PBE+U predicts that Cs$_3$CuMnO$_4$ (space group Cmcm, #63) has a volume per atom of 22 Å³/atom.
r²SCAN predicts that Mg$_2$HfGeO$_6$ (space group R3, #146) has a volume per atom of 10 Å³/atom.
PBE+D3(BJ) gives HfCl$_4$ (space group P2/c, #13) a volume per atom of 27 Å³/atom. When it is measured, the volume is 27.35 Å³/atom (diffraction).
GGA-PBE gives Cu$_2$CdZnO$_4$ (space group P4/mmm, #123) a volume per atom of 11 Å³/atom.
GGA-PBE gives γ-Nb$_4$N$_3$ (space group I4/mmm, #139) (at a pressure of 4 GPa) a volume per atom of 12 Å³/atom.
MACE-MPA-0 (machine-learned potential) gives Hf$_4$CN$_3$ (space group I4/mmm, #139) (at a pressure of 12 GPa) a volume per atom of 11 Å³/atom.
r²SCAN gives Hg$_3$Zn$_2$CdS$_3$Se$_3$ (space group P31m, #157) a volume per atom of 25 Å³/atom.
PET-OMat-S (machine-learned potential) gives Sn$_3$Ge$_4$S$_7$ (space group C2/m, #12) a volume per atom of 22 Å³/atom.
GGA-PBE predicts that SiPbN$_2$F$_2$ (space group Cmmm, #65) (at a pressure of 2.5 GPa) has a volume per atom of 13 Å³/atom.
GGA-PBE predicts that NaH (space group Fm-3m) has a volume per atom of 14 Å³/atom. Experimentally, it has a volume of 14.53 Å³/atom (diffraction).
GGA-PBEsol predicts that Hf$_3$NbO$_8$ (space group P-4m2, #115) (at a pressure of 6 GPa) has a volume per atom of 10 Å³/atom.
GGA-PBEsol predicts that AuCu$_3$Sn$_4$ (space group P2/m, #10) ((001) plane strained biaxially by +1%) has a volume per atom of 20 Å³/atom.
MACE-MPA-0 (machine-learned potential) gives ScAs (space group P6$_3$/mmc, #194) (hexagonal wurtzite as starting point) a volume per atom of 26 Å³/atom. In the lab, ScAs (Fm-3m) shows a volume of 20.39 Å³/atom (diffraction).
r²SCAN gives Ag$_5$CuSn$_2$ (space group Pmm2, #25) a volume per atom of 18 Å³/atom.
SevenNet-0 (machine-learned potential) predicts that FeGa$_2$Te$_4$ (space group P-42m, #111) ((001) plane strained biaxially by +1%) (remark: not the ground state) has a volume per atom of 32 Å³/atom.
GGA-PBEsol gives LiLaTa$_2$O$_7$ (space group I-4m2, #119) a volume per atom of 13 Å³/atom.
r²SCAN gives Sc$_3$AlN$_4$ (space group P-43m, #215) (under uniaxial strain of +1.5% in the [110] direction) a volume per atom of 14 Å³/atom.
rev-vdW-DF2 predicts that WMoTe$_4$ (space group P-6m2, #187) (at a pressure of 4.5 GPa) has a volume per atom of 23 Å³/atom.
rev-vdW-DF2 gives GeSnO2 (space group P21/m) a volume per atom of 16 Å³/atom.
r²SCAN gives Tl$_3$AsSe$_3$ (space group R3m, #160) a volume per atom of 30 Å³/atom. In the lab, it shows a volume of 28.50 Å³/atom (diffraction).
GGA-PBEsol gives matlockite-type SrFCl (space group P4/nmm, #129) (under uniaxial strain of +1.5% in the [100] direction) a volume per atom of 19 Å³/atom. In experiments on unstrained SrFCl (P4/nmm), the volume is 19.74 Å³/atom (diffraction).
GGA-PBE gives ErZn$_5$ (space group P6/mmm, #191) a volume per atom of 17 Å³/atom. In the lab, ErZn5 (P6/mmm) shows a volume of 17.54 Å³/atom (diffraction).
PET-OMat-S (machine-learned potential) predicts that Pd$_2$Co$_3$Si$_{10}$ (space group R-3m, #166) has a volume per atom of 14 Å³/atom.
GGA-PBEsol predicts that LaAgOSe (space group I4$_1$md, #109) (at a pressure of 4 GPa) has a volume per atom of 19 Å³/atom.
GFN1-xTB (tight binding) predicts that SiGe (space group Cm, #8) has a volume per atom of 23 Å³/atom.
PET-OMat-S (machine-learned potential) gives HfC (space group P6$_3$mc, #186) a volume per atom of 15 Å³/atom.
GGA-PBEsol gives Ti$_2$Ni$_2$GeSi (space group P2$_1$/m, #11) ((010) plane strained biaxially by -0.5%) a volume per atom of 13 Å³/atom.
r²SCAN predicts that Ga5N2As3 (space group Imm2) (at 3 GPa) has a volume per atom of 17 Å³/atom.
GGA-PBE gives YNi$_4$Al (space group P-6m2, #187) ((10-10) plane strained biaxially by -1%) a volume per atom of 14 Å³/atom.
GGA-PBE gives hcp Al ((0001) plane strained biaxially by +0.5%) a volume per atom of 17 Å³/atom. In experiments on unstrained Al (Fm-3m), the volume is 16.41 Å³/atom (diffraction).
GFN1-xTB (tight binding) gives B$_5$N$_2$P$_3$ (space group Imm2, #44) ((010) plane strained biaxially by +3%) a volume per atom of 10 Å³/atom.
RPBE gives AuCuSn$_2$ (space group R3, #146) ((0001) plane strained biaxially by -1%) a volume per atom of 22 Å³/atom.